In the lab, Hg1 S1 (cinnabar, P3121) shows a density of 8.1 g/cm³. Calculations on Hg1 S1 (Cmcm) with rev-vdW-DF2 yield a length of lattice vector a of 3.756 Å, a unit-cell parameter b of 12.45 Å, a unit-cell parameter c of 3.815 Å, a calculated density of 8.662 g cm⁻³, an average nearest-neighbor distance of 2.681 Å and a minimum distance from Hg to any other atom of 2.681 Å.
With DFT-PBEsol, we obtain for C3 Ti2 V1 (Immm) (biaxial ε∥ = +1%, (100) plane) a length of lattice vector a of 2.974 Å, a unit-cell parameter b of 4.274 Å, a unit-cell parameter c of 9.077 Å, a calculated density of 5.259 g cm⁻³, an average nearest-neighbor distance of 2.110 Å and a minimum distance from Ti to its nearest neighbors of 2.125 Å.
Calculations on ordered W0.5Mo0.5Se2 (P-3m1) (biaxial ε∥ = +4.5%, (0001) plane) with PBE+D3(BJ) yield a length of lattice vector a of 3.427 Å, a unit-cell parameter c of 25.09 Å, a calculated density of 7.753 g cm⁻³, an average nearest-neighbor distance of 2.563 Å, a minimum distance from W to its nearest neighbors of 2.566 Å and a longest W bond length in the first coordination shell of 2.566 Å.
With DFT-r2SCAN, we obtain for Ag1 F4 Sc1 (R-3m) an electron effective mass of 0.64 m_e.
With DFT-PBEsol, we obtain for Sr2CaF6 (Immm) (+3.6% biaxial strain in the (001) plane) a volume per atom of 15.7 Å3/atom.
Calculations on natroxalate (NaCO2) (uniaxial [010] strain of -0.5%) with GLLB-SC yield a calculated VBM–CBM gap of 5.77 eV.
With DFT-PBE, we obtain for Rb2PtF6 (P-3m1) (+1.5% shear strain between [11-20] and [1-100]) a static dielectric constant of 7.5.
Calculations on Ge1 Hf2 O8 Zr1 (P2) with DFT-PBE (remark: doubtful) yield a harmonic mean of the directional hole effective masses of 4.673 m_e.
With DFT-PBE, we obtain for N8 Si6 Sr1 (Imm2) (remark: doubtful: it includes the strain energy of another functional's geometry) a ΔEf of -1.03 eV atom⁻¹.
Calculations on Hf1 O6 Pb2 Zr1 (Pm) with MACE-MPA-0+D3(BJ) (machine-learned potential) (remark: without LO-TO splitting) yield a highest phonon wavenumber at q = 0 (without LO–TO splitting) of 726 cm⁻¹.
Calculations on Ba1 Ca1 Nb2 O6 (P4/mmm) (biaxial ε∥ = -1%, (001) plane) with DFT-PBEsol yield an electronic density of states near the Fermi level (within about 0.2 eV) of 0.245 states/eV per atom, an energy difference ΔE with respect to the unstrained lattice of 3.359 meV atom⁻¹ and a half-trace of the in-plane stress tensor (compression negative) of -4.123 GPa.
With DFT-r2SCAN, we obtain for O8 Si3 Ti1 (P3) (pressurized to 1.5 GPa) a volume per atom of 16.4 Å3/atom.
Calculations on C1 Cd3 Te1 (Pmmm) with DFT-PBE yield an electronic density of states near the Fermi level (within about 0.2 eV) of 0.243 states/eV per atom.
With Stillinger-Weber (force field), we obtain for Cd2 Se3 Te1 Zn2 (Pmm2) ([001], [010] shear strain component = +1.2%) (remark: without LO-TO splitting) a highest phonon wavenumber at q = 0 (without LO–TO splitting) of 308 cm⁻¹.
Calculations on Fe2 Ta1 (Fd-3m) with DFT-PBEsol yield a volume per atom of 12.5 Å3/atom.
With DFT-PBEsol, we obtain for Nb1 O4 V1 (Cmmm) (remark: doubtful) a largest local spin magnetic moment μ_spin of 1.189 μ_B.
With DFT-PBEsol, we obtain for ordered AlP0.5As0.5 (R3m) a calculated lowest direct band-gap energy E_dir of 2.123 eV.
Calculations on Bi2 Lu1 (Cmce) with MACE-MPA-0 (machine-learned potential) yield a GH of 18.78 GPa, an isotropic Young's modulus in the Voigt–Reuss–Hill (VRH) scheme of 50.43 GPa, a ν_VRH of 0.342, a longitudinal sound speed in the polycrystalline material of 2.663 km s⁻¹, a polycrystalline shear wave velocity of 1.304 km s⁻¹ and a Debye temperature ΘD from the average sound velocity of 140.8 K.
Calculations on Mg4CdO5 (I4/m) with PBE+D3(BJ) (remark: doubtful: it includes the strain energy of another functional's geometry) yield a ΔEf of -2.44 eV atom⁻¹.
With BLYP, we obtain for O3 Pb1 Ti1 (Amm2) a relative energy vs. the R3m polymorph of -4.28 meV atom⁻¹.
Calculations on ordered Ge0.5Si0.5O2 (Cmmm) (uniaxial [100] strain of -1%) with DFT-PBEsol yield a length of lattice vector a of 6.002 Å, a unit-cell parameter b of 6.124 Å, a unit-cell parameter c of 2.795 Å, a calculated density of 5.325 g cm⁻³, an average nearest-neighbor distance of 1.801 Å and a minimum distance from Si to its nearest neighbors of 1.780 Å.
Calculations on Mo1 P2 Zr1 (Imm2) (uniaxial [001] strain of +0.5%) with PBE+rVV10L yield an electronic density of states near the Fermi level (within about 0.2 eV) of 0.287 states/eV per atom, an energy difference ΔE with respect to the unstrained lattice of 0.227 meV atom⁻¹ and a uniaxial stress (+ tensile, − compressive) of 0.888 GPa.
Measurements on unstrained ZrTiO4 (alloy, Pbcn) find a band gap of 3.65 eV (diffuse reflectance at room temperature). With DFT-PBEsol, we obtain for ZrTiO4 (Cmmm) (+1.5% shear strain between [100] and [010]) a calculated lowest direct band-gap energy E_dir of 2.279 eV.
With PET-OMat-S (machine-learned potential), we obtain for C2 Mo1 Si1 (P6_3mc) a volume per atom of 11.7 Å3/atom.
Calculations on Ag1 Pt1 Zr2 (P4/mmm) with RPBE yield an electronic density of states near the Fermi level (within about 0.2 eV) of 1.073 states/eV per atom and an average Fermi velocity of 3.534 10⁵ m/s.
Calculations on Li3 Mn2 Ni2 O8 (P-1) with PBE+U yield a length of lattice vector a of 5.739 Å, a unit-cell parameter b of 5.855 Å and a unit-cell parameter c of 5.861 Å.
With DFT-PBEsol, we obtain for a free-standing 2D crystal of Ga1 In2 Sb3 Se9 a harmonic mean of the directional hole effective masses of 0.374 m_e.
With PET-OMAD-S (machine-learned potential), we obtain for AuScSe2 (P3m1) (+2.4% biaxial strain in the (11-20) plane) an energy difference ΔE with respect to the unstrained lattice of 2.858 meV atom⁻¹ and a half-trace of the in-plane stress tensor (compression negative) of 0.770 GPa.
As measured, unstrained InAs (F-43m) has a volume of 27.79 Å³/atom (diffraction). With SevenNet-0 (machine-learned potential), we obtain for wurtzite InAs (P63mc) (-1% biaxial strain in the (0001) plane) a volume per atom of 29.3 Å3/atom.
As measured, ZnS (P63mc) has a volume of 19.71 Å³/atom (8-layer polytype, diffraction). Calculations on 8H-ZnS (P6_3mc) with DFT-PBEsol yield a volume per atom of 19.2 Å3/atom.
Calculations on Al4 Pt3 (C2/m) with DFT-PBEsol yield a ΔEf of -0.74 eV atom⁻¹.
With GFN1-xTB (tight binding), we obtain for ordered Sn0.3Ge0.4Si0.3 (Cm) (biaxial ε∥ = -3%, (001) plane) a volume per atom of 24.7 Å3/atom.